First-principles data

[r²SCAN] LiNa2BN2 [No. 139]: computed min. direct gap = 1.992 eV
[r²SCAN+SOC] SrAu2SiSSe3 [No. 1]: volume per atom = 26.4 Å³/atom
[MS2] HfTiN [No. 156]: volume per atom = 13.9 Å³/atom
[r²SCAN0] FrK2I2Br [No. 8]: computed energy band gap = 5.58 eV
[PBEsol] GaAl3P3Sb [No. 8], under 2 GPa pressure: lowest zone-center optical phonon frequency (negative if imaginary) = 49.84 cm-1
[HSE12s+SOC] MgVGe [No. 129], under 4 GPa pressure: computed energy band gap = 0.00 eV
[r²SCAN] TiNbN [No. 129]: volume per atom = 12.8 Å³/atom
[PBEsol] Cu2SiTe3 [Cmc21] (remark: doubtful: the gap is so narrow that the bands may be inverted): harmonic mean of the directional hole effective masses = 0.189 m_e
[r²SCAN+SOC] TaMo2CN2 [No. 8]: ΔE_f = -0.65 eV per atom
[PBEsol] Hf3GeSn2 [P3m1]: computed energy band gap = 0.00 eV
[r²SCAN] MoMgZn2 [No. 123], in the unit cell of MoAgZn2: mean density of states in a window of roughly ±0.2 eV centred on E_F = 0.455 states/eV per atom, average Fermi velocity = 5.798 10⁵ m/s, Drude ħω_p (rms average over x, y and z) = 5.917 eV, ab-plane unscreened plasma frequency = 6.433 eV, c-axis unscreened plasma energy = 4.717 eV, bulk resistivity × MFP, directional mean = 9.846 10⁻¹⁶ Ω m²
[r²SCAN] SrLa2TiO6 [C2/m]: harmonic mean of the directional hole effective masses = 1.653 m_e
[HSE12s] Li6AsP [No. 187]: computed energy band gap = 1.16 eV
[PET-OMAD-S (machine-learned potential)] ZnGaAlSe3Te [No. 1]: incompressibility = 38 GPa
[r²SCAN] CrPt5 [No. 189] (remark: not the ground state): volume per atom = 15.1 Å³/atom
[HISS+SOC] tantalum tetratelluride (TaTe4) [No. 124], +0.8% [001] uniaxial strain: computed energy band gap = 0.00 eV [observed: unstrained TaTe4 (P4/mcc): band gap = 0 eV (metallic, no gap)]
[PBE0] cubic manganese hexafluorozirconate [No. 225], (001) biaxial strain, ε = +0.5%: computed energy band gap = 6.56 eV
[PBEsol] BeHgZnS3 [Imm2], +0.75% biaxial strain in the (100) plane: volume per atom = 19.3 Å³/atom
[OFR2] Lu2Rh2Sb [No. 71]: volume per atom = 19.8 Å³/atom
[PBEsol+DMFT] Hf2TiC3 [I4/mmm], on the lattice of Hf2ZrC3: largest local d moment surviving at long times in the paramagnet = 0.000 μ_B, largest instantaneous d-shell moment m_inst = 1.471 μ_B, quasiparticle mass renormalisation = 1.020
[PBEsol] BeCdHg2Te4 [No. 111]: incompressibility = 46 GPa
[MS2] YSc2In3Se6 [No. 12] (remark: doubtful: it includes the strain energy of another functional's geometry): ΔE_f = -1.26 eV per atom
[PBEsol] AuCu2SiS4 [No. 121]: incompressibility = 93 GPa
[LDA] ZrSn2S4Se2 [No. 8], (010) biaxial strain, ε = -0.75%: volume per atom = 22.5 Å³/atom
[rev-vdW-DF2] TiGe [No. 123] (remark: without LO-TO splitting): highest Γ-point phonon frequency = 270 cm-1
[PBEsol] Ag4CaSb2 [No. 166]: lowest zone-center optical phonon frequency (negative if imaginary) = 48.98 cm-1
[MS-PBEl] La2RhAu [No. 160]: ΔE_f = -0.72 eV per atom
[HISS+SOC] ZnCdAs2O7 [No. 9]: volume per atom = 12.7 Å³/atom
[r²SCAN] PbCd3S4 [No. 8]: lowest zone-center optical phonon frequency (negative if imaginary) = 32.90 cm-1
[r²SCAN] BeZnTe2 [No. 160], +2.4% biaxial strain parallel to (0001), zero out-of-plane strain: strain energy = 11.31 meV/atom, mean in-plane stress σ_∥ (positive = tensile) = 2.864 GPa
[r²SCAN+SOC] Sr2CuZn [No. 160], +3.6% [11-20] uniaxial strain: mean density of states in a window of roughly ±0.2 eV centred on E_F = 0.680 states/eV per atom, average Fermi velocity = 5.041 10⁵ m/s
[r²SCAN+SOC] Sr2MgSb2 [No. 36], -0.8% [001] uniaxial strain: strain energy = 0.190 meV/atom, uniaxial stress (tension positive) = -0.220 GPa